Calculated properties

With GW (G0W0@PBE), we obtain for tetragonal ordered Hf0.25Ti0.25Zr0.5O2 (P-42m) (uniaxial ε_[001] = +3%, ε_⊥ = 0) a calculated energy band gap of 4.9 eV.

Calculations on triclinic As1 Ga3 In2 N4 (P1) (+2.4% [001] uniaxial strain) with PET-MAD-S 1.6 (machine-learned potential) yield a strain energy E_s of 4.757 meV per atom and a longitudinal stress in uniaxial tension (+) or compression (−) of 4.367 GPa.

When unstrained ZnO (P63mc) is measured, the band gap is 3.37 eV (300 K). Calculations on B1 ZnO (-1.6% (001) biaxial strain) with HSE06@PBE yield a calculated lowest direct bandgap of 3.824 eV.

With GGA-PBE, we obtain for orthorhombic Al2 Ge2 K1 La1 (Pmm2) a ΔH_f of -0.3 eV/atom.

With GGA-PBE, we obtain for orthorhombic O9 Pb3 Ti2 Zr1 (Cmm2) (shear strain of +6.75% between the [010] and [100] directions) (remark: doubtful) a hole conductivity effective mass (directional harmonic mean) of 0.559 m_e.

When PbS0.5Se0.5 (alloy, Fm-3m) is measured, the band gap is 0.33 eV (300 K). Calculations on Pb2SSe (P3m1) with GGA-PBEsol yield a calculated lowest direct bandgap of 1.071 eV.

With LDA, we obtain for orthorhombic Mo3 S8 V1 (Imm2) (+1% [001] uniaxial strain) a mean density of states in a window of roughly ±0.4 eV centred on E_F of 0.233 states/eV per atom, a strain energy E_s of 1.159 meV per atom and a longitudinal stress in uniaxial tension (+) or compression (−) of 2.211 GPa.

With GGA-PBEsol, we obtain for a sheet of ordered FeS0.5Se0.5 (remark: doubtful) a min. Fe–1NN distance of 2.135 Å.

Measurements on GaAs (F-43m) find a density of 5.35 g/cm³ (zincblende, 300 K) and a = 5.653 Å (zincblende, table headed low temperature). With r²SCAN, we obtain for zinc-blende GaAs (F-43m) a volumetric mass density of 5.278 g/cc, a mean nearest-neighbor separation of 2.454 Å, a length of lattice vector a of 5.667 Å and a ⟨d_NN⟩ (As site, 4-fold coordination) of 2.454 Å.

With r2SCAN+rVV10, we obtain for Ga2SSe2 (P3m1) (at 3 GPa) a mean density of states in a window of roughly ±0.2 eV centred on E_F of 0.162 states/eV per atom.

With r²SCAN, we obtain for orthorhombic Rb2 Se5 (P212121) a calculated lowest direct bandgap of 1.308 eV.

With MACE-MPA-0+D3(BJ) (machine-learned potential), we obtain for tetragonal Ba1 O1 Sr1 Te1 (P4/mmm) (remark: without LO-TO splitting) an ω_max(Γ) of 181 cm^-1.

Calculations on wurtzite SiGe (P63mc) (-1.2% uniaxial strain along [11-20]) with GFN1-xTB (tight binding) yield a strain energy E_s of 1.168 meV per atom and a longitudinal stress in uniaxial tension (+) or compression (−) of -1.351 GPa.

Calculations on orthorhombic Al4 Au1 Cu1 (Cccm) with GGA-PBEsol yield a length of lattice vector a of 5.035 Å, a cell parameter along the b axis of 8.746 Å, a lattice constant c of 8.627 Å, a volumetric mass density of 6.442 g/cc and a mean nearest-neighbor separation of 2.587 Å.

With GGA-PBEsol, we obtain for rhombohedral As3 Ga4 In3 Sb4 (R3m) (remark: doubtful: it includes the strain energy of another functional's geometry) a ΔH_f of -0.1 eV/atom.

Calculations on fcc Rh (at 10 GPa) with LDA yield a mean density of states in a window of roughly ±0.2 eV centred on E_F of 1.252 states/eV per atom and an avg. Fermi velocity v_F of 6.335 10⁵ m/s.

Calculations on trigonal C1 Li4 O1 Se6 (P31m) with GGA-PBE yield a V/N of 19 Å^3/atom.

Calculations on tetragonal O6 Pb2 Sn1 Ti1 (P4/mmm) with r²SCAN yield a V/N of 13 Å^3/atom.

Calculations on tetragonal B1 In1 P2 (P-4m2) with PET-OMAD-S (machine-learned potential) yield an isotropic shear modulus μ (Hill approximation) of 55.09 GPa, a VRH Young's modulus of 139.6 GPa, an elastic stiffness c11 of 168.9 GPa, an elastic stiffness c12 of 56.02 GPa, an elastic stiffness c13 of 65.03 GPa and an elastic stiffness c33 of 191.4 GPa.

With MACE-MPA-0+D3(BJ) (machine-learned potential), we obtain for TiSiC2 (P3m1) (+0.75% biaxial strain in the (0001) plane) a strain energy E_s of 1.109 meV per atom and a half-trace of the in-plane stress tensor (compression negative) of 2.114 GPa.

Measurements on In0.5Ga0.5As (alloy, F-43m) find a band gap of 0.72 eV (polycrystal, 300 K, direct, n = 5e16 to 2.5e18 cm-3, photoconductivity). Calculations on CuAu-I ordered In0.5Ga0.5As with HSE06+D3(BJ) yield a calculated lowest direct bandgap of 0.393 eV.

Calculations on tetragonal La1 O7 Rb1 V2 (P4/mmm) with PBE+U yield a length of lattice vector a of 3.748 Å and a lattice constant c of 10.86 Å.

With LDA, we obtain for wurtzite InAs (-1% (11-20) biaxial strain) a strain energy E_s of 1.827 meV per atom and a half-trace of the in-plane stress tensor (compression negative) of -1.077 GPa.

When CdS (F-43m) is measured, the band gap is 2.4 eV (zincblende, 300 K, direct). Calculations on zinc-blende CdS with HSEsol yield a calculated lowest direct bandgap of 2.041 eV.